## InGa3O6 (space group Cm), at 1.5 GPa
LDA results
volume: 10.7 Å^3/atom

## Eu2Ni9Cu3P7 (space group #174)
PBE+U results
volume: 13.2 Å^3/atom

## ZnHgSSe (space group Pmm2)
r²SCAN results
volume: 24.2 Å^3/atom

## low quartz (silica), -1% uniaxial strain along [11-20]
Vashishta (force field) results
volume: 12.5 Å^3/atom
experiment: unstrained SiO2 (P3121): volume = 12.58 Å³/atom (diffraction)

## ordered Sn0.375Si0.625 (space group #215), +2.4% uniaxial strain along [111]
GFN1-xTB (tight binding) results
volume: 23.6 Å^3/atom

## GaAlNAs (space group #156), -1% biaxial strain in the (0001) plane
SevenNet-0 (machine-learned potential) results
volume: 17.0 Å^3/atom

## niobium phosphide (space group #109), +3% biaxial strain in the (110) plane
GGA-PBE results
volume: 16.7 Å^3/atom

## HfNbNO3 (space group #4), -1.5% biaxial strain in the (001) plane
SevenNet-l3i5 (machine-learned potential) results
volume: 11.3 Å^3/atom

## PbSnNSb (space group #156)
GGA-PBEsol results
volume: 24.2 Å^3/atom

## Ga3N2Sb (space group #156)
PET-MAD-S 1.6 (machine-learned potential) results
volume: 16.0 Å^3/atom

## h-BN-type magnesium oxide, -1.6% biaxial strain in the (11-20) plane
PET-OMat-S (machine-learned potential) results
volume: 11.2 Å^3/atom
experiment: unstrained MgO (Fm-3m): volume = 9.33 Å³/atom (298 K, diffraction)

## MnFe2 (space group #12)
GGA-PBEsol results
volume: 10.4 Å^3/atom

## Cs3Cl2Br (space group #71), -1.2% uniaxial strain along [100]
GGA-PBE results
volume: 46.0 Å^3/atom

## MgW (space group #65)
SCAN results
volume: 16.4 Å^3/atom
experiment: MgW (P2/c): volume = 32.58 Å³/atom (diffraction)

## ordered Sn0.25Ge0.75 (space group #156)
GGA-PBEsol results
volume: 25.7 Å^3/atom

## Na4MnN2S (space group #123), at 6 GPa
r²SCAN results
volume: 13.9 Å^3/atom